DFT results

## hexagonal VSiC2 in P6_3mc
vdW-DF-cx results
computed bandgap energy: 0.00 eV

## trigonal ScYGaN3 (scandium yttrium gallium nitride) in P3m1
HSE results
computed bandgap energy: 1.81 eV

## monoclinic InY3Al2N6 (indium yttrium aluminum nitride) in Cm
LDA results
computed bandgap energy: 1.41 eV

## cubic PtSnS (platinum tin sulfide) in P2_13
LDA results
computed bandgap energy: 0.64 eV

## TiGeSiO6 in P2
HSE results
computed bandgap energy: 6.00 eV

## vacancy-ordered double perovskite Cs2SnCl6, under biaxial strain of +1% in the (001) plane
PBE0@PBE results
computed bandgap energy: 4.72 eV
lab value: unstrained Cs2SnCl6 (vacancy-ordered double perovskite, Fm-3m): band gap = 3.9 eV

## hexagonal InTe (indium telluride) in P6_3/mmc
PBE+D3 results
computed bandgap energy: 0.17 eV
lab value: InTe (P63/mmc): band gap = 1.8 eV (film, 2 layers, scanning tunnelling spectroscopy)

## monoclinic Ga2Se3
PW91 results
computed bandgap energy: 0.98 eV
lab value: band gap = 1.98 eV (β, 300 K, indirect, optical absorption)

## fluorite-type SrCl2
GW (G₀W₀@PBE) results
computed bandgap energy: 7.63 eV
lab value: band gap = 7.5 eV

## rhombohedral MoSTe in R3m
r2SCAN+rVV10 results
computed bandgap energy: 0.60 eV

## orthorhombic ordered Sn0.5Si0.5HfO4 in Pmmn
GGA-PBEsol results
computed bandgap energy: 2.73 eV

## GaSe (gallium selenide), 2D sheet, strained +2% along both in-plane axes
GGA-PBEsol results
computed bandgap energy: 1.66 eV

## rhombohedral Li4In2GaAs (lithium indium gallium arsenide) in R-3m, +1.6% strain applied along the [11-20] axis
GGA-PBEsol results
computed bandgap energy: 0.00 eV

## calcite-type SrCO3, +3% strain applied along the [1-100] axis
SCAN results
computed bandgap energy: 5.23 eV

## GeSb2Te4, 2D sheet
HSE03 results
computed bandgap energy: 0.88 eV

## trigonal ordered Ga0.5Al0.5As in P3m1
GGA-PBE results
computed bandgap energy: 0.55 eV

## monoclinic HfNbO4 (hafnium niobium oxide) in C2/m
GGA-PBE results
remark: doubtful: the gap is so narrow that the bands may be crossed or inverted
computed bandgap energy: 0.04 eV

## Pt3Fe in Cmmm, +3% biaxial strain in the (001) plane
LDA (VWN) results
computed bandgap energy: 0.00 eV

## cubic B4Sb3P in P-43m
GGA-PBE results
computed bandgap energy: 0.82 eV

## rhombohedral BiScO3 (bismuth scandium oxide) in R3c
LDA results
computed bandgap energy: 3.02 eV

## trigonal ordered WS0.75Se1.25 in P3m1, P3m1 site ordering, fraction of unlike pairs = 15%
HSE06@PBE results
computed bandgap energy: 0.85 eV

## cubic intermetallic MnFeCoSn in F-43m, -1.5% strain applied along the [110] axis
GGA-PBEsol results
computed bandgap energy: 0.00 eV

## rhombohedral ordered In0.5GaAl0.5O3 in R3
HSE06@PBE results
computed bandgap energy: 4.00 eV

## monoclinic Ge6SSe2Te3 in C2/m
PBE0@PBE results
remark: doubtful: the step to a band edge, which was taken from another method's bands, may not hold here
computed bandgap energy: 1.14 eV

## PbZnSiSe4 in I-4
GGA-PBEsol results
computed bandgap energy: 1.00 eV

## orthorhombic ordered Cd0.25Mg0.75Te in Amm2
HSE06@PBE results
computed bandgap energy: 2.56 eV
lab value: Cd0.25Mg0.75Te (alloy, F-43m): band gap = 2.8 eV (film)

## orthorhombic ScB2N3 in Cmcm
TPSS results
computed bandgap energy: 0.35 eV

## orthorhombic PtCoSi2 (platinum cobalt silicide) in Pmc2_1, +1.2% strain applied along the [100] axis
LDA results
computed bandgap energy: 0.00 eV

## orthorhombic ordered W0.5Mo0.5O3 in Pmm2, +1.5% strain applied along the [100] axis
HSE06@PBE results
computed bandgap energy: 1.80 eV

## GaAs (gallium arsenide)
HSE06@PBE results
computed bandgap energy: 1.22 eV
lab value: band gap = 1.43 eV (sphalerite, at Γ)

## orthorhombic In2PbP2 (indium lead phosphide) in Cmcm, +1.6% strain applied along the [100] axis
revTPSS results
computed bandgap energy: 0.00 eV

## orthorhombic Ga3PSb2 in Imm2, under biaxial strain of -2.4% in the (010) plane
GW (G₀W₀@PBE) results
computed bandgap energy: 0.78 eV